Simulation summary

Within MACE-MPA-0 (machine-learned potential), Ca4Sc6O13 [No. 217] (remark: without LO-TO splitting) is found to have a highest zone-center phonon of 626 cm⁻¹.
Within HSE06 hybrid DFT, PbGaAlSe4 [No. 125] (in the unit cell of PbGaAlS4) is found to have a computed smallest direct gap of 2.160 eV.
KPdO6Br [No. 149] was studied in DFT-LDA, where its static dielectric constant equals 8.4.
stannite Cu2CdSiTe4 [I-42m] was studied in DFT (PBEsol), where its highest zone-centre vibration of the computed cell equals 348.9 cm⁻¹.
titanium monosilicide [No. 63] was studied in DFT-LDA, where its density of states within about 0.2 eV of the Fermi level equals 0.395 states/eV per atom and its mean Fermi velocity equals 3.255 10⁵ m/s.
TiNbO4 [I-4m2] (+2% uniaxial strain along [001], other dimensions held) was studied in HSE06 hybrid DFT, where its magnetic moment equals 0.16 μB per atom.
SrPtAs2 [No. 10] was studied in HSE06 hybrid DFT, where its computed band gap equals 0.00 eV.
Within r2SCAN meta-GGA, Nd3BaN [No. 221] is found to have a formation energy of -0.42 eV per atom.
ScZnAlO4 [No. 160] was studied in DFT (PBEsol) (remark: doubtful: two programs disagree under PBEsol), where its mean lattice thermal conductivity at 300 K equals 15.98 W/(m K) and its lattice thermal conductivity along the c axis at 300 K equals 10.24 W/(m K).
Within r2SCAN meta-GGA, BaCdOPo [P63mc] is found to have a volume of 29.7 Å³ per atom.
Within SCAN, silicon carbide [No. 44] (under 4 GPa pressure) is found to have a computed smallest direct gap of 1.920 eV. Experiment gives SiC (3C, F-43m) at ambient pressure a smallest direct gap of 6.0 eV (298 K).
Within r2SCAN meta-GGA, HfPb2GeO8 [No. 44] is found to have a hole mass (harmonic mean over directions) of 1.694 m_e.
ScAgCuZn [No. 216] was studied in HSE06 hybrid DFT, where its computed band gap equals 0.00 eV.
cubic Laves phase SrPd2 [No. 227] was studied in MS-PBEl, where its volume equals 20.4 Å³ per atom. Measurements on it find a volume of 19.97 Å³/atom (diffraction).
Within r2SCAN+rVV10, PtSnSeS2 [No. 12] (-1.5% equibiaxial strain in (010)) is found to have an energy relative to the unstrained cell of 1.634 meV/atom and a mean in-plane stress, positive in tension of -0.741 GPa.
Y2Co2RhSn [No. 12] was studied in DFT (PBEsol), where its magnetic moment equals 0.11 μB per atom.
Pb2AlTaO6 [P4/mmm] was studied in MACE-MPA-0 (machine-learned potential), where its shear modulus (Hill average) equals 96.08 GPa, its Young's modulus (Hill average) equals 242.5 GPa, its elastic constant C11 equals 304.3 GPa, its elastic constant C12 equals 106.0 GPa, its elastic constant C13 equals 115.6 GPa and its elastic constant C33 equals 249.4 GPa.
Within DFT (PBEsol), LaTeF [No. 166] (remark: without LO-TO splitting) is found to have a highest zone-center phonon of 348 cm⁻¹.
Within DFT (PBEsol), Cu2GeS2Te [No. 44] is found to have a shear modulus (Hill average) of 31.56 GPa, a Young's modulus (Hill average) of 83.02 GPa, a Poisson's ratio (Hill average) of 0.315, a longitudinal speed of sound in a polycrystal of 4.689 km/s, a transverse speed of sound in a polycrystal of 2.435 km/s and an elastic Debye temperature of 297.2 K.
Within BLYP, famatinite (Cu3SbS4) is found to have a volume of 21.9 Å³ per atom. Measurements on it find a volume of 19.55 Å³/atom (diffraction).
Within r2SCAN+SOC, AgAuSn4 [No. 123] is found to have a density of states within about 0.2 eV of the Fermi level of 0.521 states/eV per atom.
SrPb2SnO [No. 123] was studied in r2SCAN meta-GGA (remark: doubtful), where its density of states within about 0.2 eV of the Fermi level equals 0.193 states/eV per atom.
BaCaBiSbO6 [No. 146] was studied in r2SCAN+D3(BJ)-ATM, where its formation energy equals -2.25 eV per atom.
GaS [R-3m] (+2.25% shear strain between [1-100] and [0001]) was studied in r2SCAN+D3(BJ), where its energy relative to the unstrained cell equals 0.419 meV/atom and its shear stress equals 0.229 GPa.
MgTiO3 [C2/m] (on the lattice of MgSiO3) was studied in r2SCANh, where its computed smallest direct gap equals 5.240 eV. In experiments on unstrained MgTiO3 (geikielite, R-3), the band gap is 3.7 eV.
Within DFT (PBEsol), MAX-phase Ti2GaN is found to have a phonon-limited resistivity at 300 K of 20.4 μΩ cm.
TaFeNiGa [No. 119] was studied in HISS, where its computed band gap equals 0.00 eV.
silver bismuth tungstate [No. 82] was studied in r2SCAN meta-GGA, where its formation energy equals -1.87 eV per atom.
Within vdW-DF-C09, LaNaOSe [No. 129] is found to have a hole mass (harmonic mean over directions) of 0.624 m_e.
Within r2SCAN+SOC, Al2Ga4As3Sb3 [No. 156] (remark: doubtful: it includes the strain energy of another functional's geometry) is found to have a formation energy of -0.35 eV per atom.
ordered In0.25Al0.75P0.75Sb0.25 [No. 38] was studied in r2SCAN+D3(BJ), where its computed smallest direct gap equals 0.482 eV.
Within DFT (PBEsol), CsRb2Ir3Se6 [Cm] (remark: doubtful) is found to have a static dielectric constant of 12.4.